First-principles data

Task: estimate the r2SCAN meta-GGA result for Lu2Zr2O7 [C2/m].
Answer: cell volume per atom 16 Å³/atom

Task: estimate the r2SCAN meta-GGA result for MgNbPd6 [P4/mmm].
Answer: cell volume per atom 15 Å³/atom

Q: What does r2SCAN meta-GGA give for Fe4CoAl2 [R-3m]?
A: The cell volume per atom is 12 Å³/atom.

Task: estimate the r2SCAN meta-GGA result for La3HfPd12 [P4/mmm].
Answer: cell volume per atom 18 Å³/atom

Task: estimate the HSE06+D3 result for ZrOTe [P4/nmm].
Answer: cell volume per atom 18 Å³/atom

Q: What does r2SCAN meta-GGA give for Fe2CoAl [Immm]?
A: The cell volume per atom is 12 Å³/atom.

Task: estimate the r2SCAN+rVV10 result for Sc3Mg2Zr [P4/mmm].
Answer: cell volume per atom 23 Å³/atom

Task: estimate the r2SCAN meta-GGA result for Sc4OsPt3 [Im-3m].
Answer: cell volume per atom 17 Å³/atom

Task: estimate the r2SCAN meta-GGA result for BaSe2S [P2_1].
Answer: cell volume per atom 28 Å³/atom

When Bi2O2(TeO3) (Aem2) is measured, the volume is 16.48 Å³/atom (diffraction).
Task: estimate the HSE06+D3 result for smirnite (Bi2O2(TeO3)).
Answer: cell volume per atom 16 Å³/atom

Experimentally, Sc2O3 (Ia-3) has a volume of 11.89 Å³/atom (296 K, diffraction).
Q: What does r2SCAN meta-GGA give for Gd2S3-type Sc2O3?
A: The cell volume per atom is 10 Å³/atom.

In the lab, Na2MgSiO4 (Pc) shows a volume of 12.65 Å³/atom (diffraction).
Q: What does HSE06 hybrid DFT give for Na2MgSiO4 [Pc]?
A: The cell volume per atom is 13 Å³/atom.

Q: What does r2SCAN+U give for FeIn(BO3)2 [R-3]?
A: The cell volume per atom is 10 Å³/atom.

When KOsF6 (R-3) is measured, the volume is 15.14 Å³/atom (diffraction).
Q: What does r2SCAN meta-GGA give for KOsF6 [R-3]?
A: The cell volume per atom is 15 Å³/atom.

In experiments on TiSe2 (P-3m1), the volume is 21.80 Å³/atom (diffraction).
Q: What does vdW-DF3-opt2 give for 1T-TiSe2 [P-3m1]?
A: The cell volume per atom is 21 Å³/atom.

Q: What does r2SCAN meta-GGA give for ThNiAl [P-62m]?
A: The cell volume per atom is 19 Å³/atom.

Task: estimate the DFT (PBEsol) result for Ti4Cd3 [I4/mmm].
Answer: cell volume per atom 18 Å³/atom

As measured, Sr2RuO4 (I4/mmm) has a volume of 13.60 Å³/atom (diffraction).
Task: estimate the r2SCAN meta-GGA result for layered perovskite Sr2RuO4 [I4/mmm].
Answer: cell volume per atom 14 Å³/atom

Task: estimate the optB86b-vdW result for ZnSb2F8 [C2/m].
Answer: cell volume per atom 15 Å³/atom

Q: What does r2SCAN meta-GGA give for Heusler Co2NbAl [Fm-3m]?
A: The cell volume per atom is 13 Å³/atom.

Task: estimate the r2SCAN meta-GGA result for Cs4TeO5 [I4].
Answer: cell volume per atom 24 Å³/atom

Q: What does r2SCAN meta-GGA give for Y2IrZn [P21/m]?
A: The cell volume per atom is 22 Å³/atom.

Q: What does r2SCAN+rVV10 give for In3Se4 [I-42m]?
A: The cell volume per atom is 31 Å³/atom.

In experiments on CaAl2O4 (P21/c), the volume is 12.73 Å³/atom (diffraction).
Task: estimate the r2SCANh result for CaAl2O4 [P21/m].
Answer: cell volume per atom 10 Å³/atom